{"formula": "B2NP", "sg": "R3m, #160", "case": "under biaxial strain of -1% in the (0001) plane", "xc": "PET-MAD-S 1.6 (machine-learned potential)", "lowest zone-center optical phonon frequency (negative if imaginary) [cm⁻¹]": 308.1}
{"formula": "γ-WO3", "case": "under biaxial strain of +1% in the (001) plane", "experiment": "unstrained WO3 (P21/c): volume = 13.22 Å³/atom (diffraction)", "xc": "PBEsol", "volume per atom [A^3/atom]": 14}
{"formula": "SbI3", "case": "sheet, +1.6% biaxial strain in its plane", "xc": "PBEsol", "ionization energy [eV]": 6.2}
{"formula": "InTlSe2", "sg": "I4/mcm, #140", "case": "same cell size and shape as InScSe2", "xc": "LDA", "mean NN distance [angstrom]": 2.849, "mean Tl-site bond distance (CN = 4) [angstrom]": 2.713}
{"formula": "ThGa2", "sg": "P6/mmm, #191", "case": "under biaxial strain of -1.5% in the (0001) plane", "experiment": "unstrained ThGa2 (P6/mmm): volume = 22.17 Å³/atom (diffraction)", "xc": "PET-OMat-S (machine-learned potential)", "volume per atom [A^3/atom]": 22}
{"formula": "CrO3", "sg": "Ama2", "case": "+3% uniaxial strain along [100]", "xc": "LDA", "remark": "doubtful", "electron band mass [m_0]": 4.38}
{"formula": "A-type Y2O3", "sg": "P-3m1", "case": "-1% biaxial strain in the (10-10) plane", "xc": "CHGNet 0.3.0 (machine-learned potential)", "lowest zone-center optical phonon frequency (negative if imaginary) [cm⁻¹]": 118.2}
{"formula": "MoPI", "sg": "P-6m2, #187", "xc": "r²SCAN", "DOS within ~0.2 eV of EF [states/eV per atom]": 0.919}
{"formula": "YLuAl2O6", "sg": "I-42m, #121", "xc": "MACE-MPA-0+D3(BJ) (machine-learned potential)", "ΔEf [eV per atom]": -3.5}
{"formula": "cubic CsPbBr3", "xc": "PBEsol+D3", "calculated direct gap Eg,dir [eV]": 1.231}
{"formula": "μ-Mo6Co7", "case": "under biaxial strain of +0.8% in the (0001) plane", "experiment": "unstrained Mo6Co7 (R-3m): volume = 12.90 Å³/atom (diffraction)", "xc": "PBEsol", "volume per atom [A^3/atom]": 12}
{"formula": "In3GaP4", "sg": "Cm, #8", "case": "under biaxial strain of +0.75% in the (001) plane", "xc": "LDA", "remark": "doubtful: the gap is so narrow that the bands may be inverted", "electron band mass [m_0]": 0.03}